Computed values

## orthorhombic Se4 Sn1 Zr1 (space group Cmc2₁)
DFT (LDA) results
remark: doubtful: it includes the strain energy of another functional's geometry
ΔEf: -0.82 eV/atom

## Ba3CaSr4Cd8 (space group R3m)
DFT-r2SCAN results
ΔEf: -0.26 eV/atom

## monoclinic N2 S2 Sr5 (space group C2/m)
DFT-HSE06 results
ΔEf: -1.24 eV/atom

## monoclinic Br1 Cl3 Mo1 (space group C2/m)
DFT-HSE06 results
remark: doubtful: it includes the strain energy of another functional's geometry
ΔEf: -0.83 eV/atom

## MgTiPdIn (space group P4mm)
r2SCAN+rVV10 results
ΔEf: -0.41 eV/atom

## orthorhombic Bi2 Cs1 F7 (space group Cmmm)
r2SCAN+SOC results
remark: doubtful: it includes the strain energy of another functional's geometry
ΔEf: -2.57 eV/atom

## monoclinic Cr1 Mo8 W2 (space group C2/m)
DFT-HSE06 results
remark: doubtful: it includes the strain energy of another functional's geometry
ΔEf: 0.13 eV/atom

## tetragonal In1 Ni3 (space group I4/mmm)
PET-OMat-S (machine-learned potential) results
ΔEf: -0.05 eV/atom
measured: In1 Ni3 (P63/mmc): formation enthalpy = -47.1 kJ/mol, or -0.122 eV per atom (at 298 K)

## tetragonal Al1 Ru4 Ti3 (space group I4/mmm)
SOGGA results
remark: doubtful: it includes the strain energy of another functional's geometry
ΔEf: -0.75 eV/atom

## cubic C1 Ru6 Ti2 (space group Fm3̄m)
DFT-PBEsol results
ΔEf: -0.28 eV/atom

## tetragonal Br4 Li1 Mn1 Na1 (space group I4̄)
PET-OMat-S (machine-learned potential) results
ΔEf: -1.36 eV/atom

## GaAl2P3 (space group Cmc21)
SCAN results
remark: doubtful: it includes the strain energy of another functional's geometry
ΔEf: -0.65 eV/atom

## orthorhombic Au1 Ga1 Se2 (space group Pna2₁)
DFT-HSE06 results
ΔEf: -0.44 eV/atom

## monoclinic Ge1 Sb1 Te3 (space group P2₁/m)
DFT (LDA) results
remark: doubtful: it includes the strain energy of another functional's geometry
ΔEf: -0.06 eV/atom

## hexagonal Au3 Co2 Hf3 (space group P6̄2m)
vdW-DF-C09 results
remark: doubtful: it includes the strain energy of another functional's geometry
ΔEf: -0.54 eV/atom

## orthorhombic Al2 S1 Se2 (space group Imm2)
PET-OMAD-S+D3(BJ) (machine-learned potential) results
ΔEf: -0.86 eV/atom

## tetragonal Co5 Cr1 Ga4 (space group P4/mmm)
DFT-PBEsol results
ΔEf: -0.24 eV/atom

## tetragonal Al4 In1 P1 Sb4 (space group I4̄)
MACE-MPA-0+D3(BJ) (machine-learned potential) results
ΔEf: -0.14 eV/atom

## orthorhombic Ge3 Ir1 Mn2 Sc3 (space group Amm2)
N12 results
ΔEf: -0.79 eV/atom

## MgLaNiAl (space group Cmc21)
DFT-HSE06 results
remark: doubtful: it includes the strain energy of another functional's geometry
ΔEf: -0.45 eV/atom

## tetragonal Fe1 Ga4 In1 (space group I4/mcm)
DFT-r2SCAN results
ΔEf: 0.07 eV/atom

## orthorhombic Ag2 As1 In1 Se4 (space group Aem2)
DFT-PBEsol results
ΔEf: -0.15 eV/atom

## monoclinic Ge2 O6 Sn1 Zn1 (space group C2/c)
MACE-MPA-0 (machine-learned potential) results
ΔEf: -1.65 eV/atom

## TaPd2 (space group Immm)
r2SCAN+SOC results
remark: doubtful: it includes the strain energy of another functional's geometry
ΔEf: -0.46 eV/atom

## rhombohedral Ge1 In1 Sb1 Te4 (space group R3m), 2D sheet, 1 ML
DFT (LDA) results
remark: doubtful: it includes the strain energy of another functional's geometry
ΔEf: -0.11 eV/atom

## Y3Pt2Cd4 (space group C2/m)
DFT-r2SCAN results
ΔEf: -0.74 eV/atom

## Zr3ON (space group R3c)
DFT-r2SCAN results
ΔEf: -1.99 eV/atom

## tetragonal Co1 Fe3 Ni1 (space group P4mm)
DFT-PBEsol results
ΔEf: 0.04 eV/atom

## Zr4CoPt (space group I422)
DFT-HSE06 results
remark: doubtful: it includes the strain energy of another functional's geometry
ΔEf: -0.42 eV/atom

## orthorhombic Ir2 Si1 Zr1 (space group Cmcm)
vdW-DF results
remark: doubtful: it includes the strain energy of another functional's geometry
ΔEf: -0.86 eV/atom

## tetragonal Pb1 Yb1 (space group P4/mmm)
DFT-r2SCAN results
remark: doubtful
ΔEf: -0.65 eV/atom
measured: formation enthalpy = -130 kJ/mol, or -0.6737 eV/atom (300 K, direct synthesis calorimetry)

## monoclinic Al3 Ga1 P2 Sb2 (space group Pm)
DFT-r2SCAN results
ΔEf: -0.37 eV/atom